Computed values

Q: What does CHGNet 0.3.0+D3(BJ) (machine-learned potential) give for InAlP2 [P-4m2, No. 115] (-1% biaxial strain parallel to (001))?
A: The cell volume per atom is 22.1 A^3/atom.

Task: estimate the r²SCAN+rVV10 result for Mn6PtNiN2 [P4/mmm, No. 123] (-2.4% biaxial strain parallel to (001)).
Answer: cell volume per atom 9.7 A^3/atom

Q: What does GGA-PBEsol give for AlGa3O6 [R3, No. 146] (-0.8% biaxial strain parallel to (10-10))?
A: The cell volume per atom is 9.3 A^3/atom.

Task: estimate the GGA-PBEsol result for BaAl2TiO6 [P4/mmm].
Answer: cell volume per atom 10.3 A^3/atom

Task: estimate the DFT-LDA result for cubic perovskite potassium tin triiodide [Pm-3m, No. 221].
Answer: cell volume per atom 44.6 A^3/atom

Q: What does PET-MAD-S 1.6 (machine-learned potential) give for TaSiC2 [P6_3mc, No. 186]?
A: The cell volume per atom is 12.2 A^3/atom.

Task: estimate the MACE-MPA-0 (machine-learned potential) result for rutile-type silicon(IV) oxide (uniaxial strain ∥ [110]: -3.6%).
Answer: cell volume per atom 7.9 A^3/atom
Measurements on unstrained SiO2 (P42/mnm) find a volume of 7.75 Å³/atom (diffraction).

Task: estimate the DFT-LDA result for CdSnS2 [R3m].
Answer: cell volume per atom 25.3 A^3/atom

Task: estimate the GGA-PBE result for Mg3ZnO4 [Cmmm].
Answer: cell volume per atom 9.7 A^3/atom

Q: What does PET-OMat-S (machine-learned potential) give for ScInGaBN4 [P2/m]?
A: The cell volume per atom is 13.4 A^3/atom.

Task: estimate the PET-OMat-S (machine-learned potential) result for Zr2TaNbN4 [P-6m2, No. 187] (+1.5% biaxial strain parallel to (11-20)).
Answer: cell volume per atom 11.6 A^3/atom

Q: What does PBE+D3(BJ) give for WSSe [P-6m2, No. 187] (P-6m2 site ordering, fraction of unlike pairs = 35%)?
A: The cell volume per atom is 18.6 A^3/atom.

Task: estimate the MACE-MPA-0 (machine-learned potential) result for AgIn3 [I4/mmm, No. 139] (+2% biaxial strain parallel to (001)).
Answer: cell volume per atom 24.6 A^3/atom

Task: estimate the GGA-PBEsol result for GaTa [Cmmm].
Answer: cell volume per atom 16.3 A^3/atom

Q: What does PET-MAD-S 1.6 (machine-learned potential) give for CuInSe2 (copper indium selenide) [C2/m, No. 12] (remark: doubtful)?
A: The cell volume per atom is 20.2 A^3/atom.
In experiments on CuInSe2 (I-42d), the volume is 24.24 Å³/atom (diffraction).

Task: estimate the DFT-LDA result for ScInN2 [C2/m, No. 12] (+1.5% biaxial strain parallel to (001)).
Answer: cell volume per atom 11.8 A^3/atom